Computed values

Compound  Space group  System  Functional  Remark  Result  measured
stannite-type SnHgCu2S4  -  electrons  HSE06 + SOC  -  maximum power factor divided by relaxation time at 900 K with a Seebeck coefficient magnitude of at least 100 μV/K 6.7 ×10¹⁰ W/(m K² s)  -
beryllium telluride (BeTe)  F-43m, #216  holes  r2SCAN + SOC  -  S at carrier concentration 1e+18 cm⁻³ and T = 600 K 535 uV/K; S at carrier concentration 1e+19 cm⁻³ and T = 600 K 338 uV/K; S at carrier concentration 1e+20 cm⁻³ and T = 600 K 160 uV/K; S at carrier concentration 1e+21 cm⁻³ and T = 600 K 55 uV/K  -
Cu2FeInS4  I-42m  at 300 K  r2SCAN meta-GGA  -  lattice thermal conductivity κ_L in the a direction 10 W/m·K; phonon thermal conductivity along b 10 W/m·K; κ_ph ∥ c 10 W/m·K  -
VNdO3  P-1, #2  -  r2SCAN+U  -  cell volume per atom 11.9 A^3/atom  VNdO3 (Pm-3m): volume 11.77 Å³/atom (diffraction)
rhombohedral perovskite lanthanum cobaltate  -  -  r2SCAN+U  -  cell volume per atom 11.2 A^3/atom  LaCoO3 (Pm-3m): volume 11.15 Å³/atom (diffraction)
RhBiS  P2_13, #198  temperature: 300 K  r2SCAN meta-GGA  -  median mean free path of heat-carrying phonons 380 nm; median group velocity v_g of the heat carriers 2.3 km s⁻¹; median relaxation time of heat-carrying phonons 150 ps  -
CaNb2O21P6  C2/m, #12  -  r2SCAN meta-GGA  -  static k value 8.2  -
LaInGeS4  P21  -  r2SCAN and r2SCAN+rVV10  signs depend on the cell's orientation  ionic contribution to the electro-optic coefficient r32 -2.47 pm/V; ionic contribution to the electro-optic coefficient r22 1.95 pm/V; ionic contribution to the electro-optic coefficient r12 -0.98 pm/V; ionic contribution to the electro-optic coefficient r61 2.06 pm/V; ionic contribution to the electro-optic coefficient r52 0.32 pm/V; ionic contribution to the electro-optic coefficient r43 1.43 pm/V  -
Ba2VN3  Cmce  -  r2SCAN + SOC  -  intrinsic Seebeck coefficient at 900 K -613 uV/K  -
Ba4SbAsO  I4mm, #107  -  r2SCAN+rVV10  -  r.m.s. amplitude of thermal vibration of Ba along the c-axis at T = 298 K 0.133 Å; root-mean-square displacement of barium perpendicular to the c axis at 298 K 0.135 Å; r.m.s. amplitude of thermal vibration of Sb along the c-axis at T = 298 K 0.098 Å; root-mean-square displacement of antimony perpendicular to the c axis at 298 K 0.117 Å; r.m.s. amplitude of thermal vibration of As along the c-axis at T = 298 K 0.104 Å; root-mean-square displacement of arsenic perpendicular to the c axis at 298 K 0.122 Å  -
ZrGa2  Cmmm  -  r2SCAN meta-GGA  -  single-axis rms displacement u_rms (Zr, 298 K) 0.066 Å; single-axis rms displacement u_rms (Ga, 298 K) 0.086 Å  -
KHC3O2  P2_1/c, #14  -  r2SCAN meta-GGA  -  static k value 5.0  -
LaSrAsTe  R3m, #160  holes  HSE06 + SOC  -  maximum PF/τ at 300 K 4.4 ×10¹⁰ W/(m K² s); maximum PF/τ at 600 K 13 ×10¹⁰ W/(m K² s); maximum PF/τ at 900 K 28 ×10¹⁰ W/(m K² s)  -
Mn2FeNbO6  R3  -  r2SCAN+U and HSE06  -  longitudinal piezoelectric e constant maximised over direction 2.66 C m⁻²; longitudinal d_max 16.8 pC/N; maximum shear piezoelectric coefficient d 31.3 pC/N; magnitude of d_h 10.9 pC/N; maximum longitudinal g coefficient 57.5 mV m/N; maximum thickness-mode electromechanical coupling coefficient k_t² 10.7 %  -
SnZnBaF6  P3, #143  -  r2SCAN meta-GGA  -  r.m.s. amplitude of thermal vibration of F along the c-axis at T = 298 K 0.143 Å; root-mean-square displacement of fluorine perpendicular to the c axis at 298 K 0.150 Å  -
ZnCaSrSbAs  Cmc2_1, #36  -  r2SCAN+rVV10 and r2SCAN  signs depend on the cell's orientation  piezoelectric charge constant (d15) 4.7 pC/N; piezoelectric charge constant (d24) 11.4 pC/N; piezoelectric charge constant (d31) 0.6 pC/N; piezoelectric charge constant (d32) 6.3 pC/N; piezoelectric charge constant (d33) -7.6 pC/N  -